Compound; Symmetry; System; Theory; Remark; Result; measured
B8 Fe1 W3; P3m1; -; PBE; -; "ρ 10.81 g cm⁻³; average nearest-neighbor distance 1.919 Å; lattice parameter a 3.002 Å; unit-cell edge length c 13.65 Å; ⟨d⟩ from the Fe site to its 10 NNs 2.203 Å"; -
Ca1 O6 Pb1 Ti2; P4mm; +1.5% uniaxial deformation along [110]; PBEsol; -; reciprocal of the direction-averaged inverse hole effective mass 0.521 m_e; -
C2 V1 W1; P-6m2; applied [1-100]–[0001] shear of +6.75%; PBE; -; "density of states at the Fermi energy 0.538 states/eV per atom; Fermi-surface average of vF 4.643 10⁵ m/s"; -
Au3 Bi2; P-3m1; -; PBEsol; -; electronic density of states near the Fermi level (within about 0.2 eV) 0.494 states/eV per atom; -
Li4NiPdAs4; C2/m; -1% biaxial strain in the (001) plane; LDA; -; V/N 16.3 Å³/atom; -
Mo1 Si8 Ti1 Zr2; Amm2; applied [100]–[001] shear of +3.6%; r2SCAN; -; "average nearest-neighbor distance 2.505 Å; shortest Si–neighbor distance in the first coordination shell 2.350 Å; longest Si–X distance (X = first-shell neighbor) 3.200 Å"; -
simple cubic Sn; -; -; r2SCAN+rVV10; -; K0 57 GPa; Sn (I41/amd): bulk modulus 58.2 GPa (cast)
Cl2 Cs1 Tl1; P-3m1; -; PBE; -; "minimum optical phonon frequency ω_min at the Γ point (imaginary modes negative) 17.50 cm-1; average ε∞ 3.023; static refractive index n(0) averaged over directions 1.739; Δn (ne − no) 0.011"; -
Ge1 O8 Sc4; C2/m; -; PBEsol; -; V/N 11.9 Å³/atom; -
orthorhombic SiSe2; Ibam; +0.75% biaxial strain in the (001) plane; r2SCAN+rVV10; -; V/N 28.3 Å³/atom; unstrained SiSe2 (Ibam): volume 28.28 Å³/atom (diffraction)
Bi1 Sb1 Se3; -; isolated sheet; PBEsol; -; computed lowest direct bandgap 0.848 eV; -
S1 Te1 Ti1; -; isolated sheet; r2SCAN+SOC; doubtful; electronic density of states near the Fermi level (within about 0.2 eV) 0.280 states/eV per atom; -
C7 Ge1 Si8; P3m1; at a pressure of 4 GPa; LDA; -; electronic density of states near the Fermi level (within about 0.4 eV) 0.111 states/eV per atom; -
N7 Nb2 Ta2 Zr3; R3m; -; LDA; -; electronic density of states near the Fermi level (within about 0.4 eV) 0.392 states/eV per atom; -
I4 Nb1 S2 Se2 Ta1; -; isolated sheet, +1.5% in-plane uniaxial strain perpendicular to the shortest lattice vector; HSE06@PBE; -; computed lowest direct bandgap 2.261 eV; -
Ta1 Ti1; Cmmm; -; CHGNet 0.3.0 (machine-learned potential); without LO-TO splitting; top zone-centre optical mode 147 cm-1; -
Cr1 P1; P63/mmc; starting from the NiAs-type structure; PET-OMat-S (machine-learned potential); -; V/N 12.3 Å³/atom; Cr1 P1 (Pnma): volume 12.47 Å³/atom (diffraction)
Al1 Ga3 Sb4; Cc; -; PBE+D3(BJ); -; formation energy -0.11 eV/atom; -
Ge1 O4 Si1; P21/c; -; PBE; -; V/N 8.9 Å³/atom; -
YScGa4N6; Cm; -2.4% biaxial strain in the (001) plane; rev-vdW-DF2; -; electron effective mass 0.42 m_e; -
Ba3SrO2Br4; Cm; -; PBE; -; formation energy -2.47 eV/atom; -
fluorite-type CoSi2; Fm-3m; -; r2SCAN; -; "electronic density of states near the Fermi level (within about 0.2 eV) 0.321 states/eV per atom; Fermi-surface average of vF 7.870 10⁵ m/s"; -
Al2 Ga1 In2 N8 Y3; Cm; ε = +2.4% along [100], all other strain components zero; LDA; -; computed band gap 1.11 eV; -
Ga2 N5 Sc3; C2/m; in the Sc3Al2N5 lattice; HSE06; -; computed band gap 2.25 eV; -